Crystal; Space group; Theory; Remark; Result; experiment
AgFe2Mo3O12; No. 2; r2SCAN+U; -; "largest atomic moment 4.01 μB; magnetisation 0.00 T; lead of parallel spins over the best other order -3 meV per magnetic atom"; ordered moment = 4.62 μB (triclinic, alpha-NaFe2(MoO4)3 type, for Fe, 5 K, neutron powder diffraction)
Mg2VO4; I41/amd; r2SCAN; the magnetic order is undecided; "largest atomic moment 0.75 μB; magnetisation 0.16 T; lead of parallel spins over the best other order 0.0 meV per magnetic atom"; -
PrCrO4; I41/amd; HSE06; 4f moments left out; "largest atomic moment 0.75 μB; magnetisation 0.00 T; lead of parallel spins over the best other order -7 meV per magnetic atom"; -
Mn2Ge; No. 194; r2SCAN; -; "largest atomic moment 3.84 μB; magnetisation 0.00 T; size of the spin polarisation at Fermi level 0.00 %; lead of parallel spins over the best other order -43 meV per magnetic atom"; -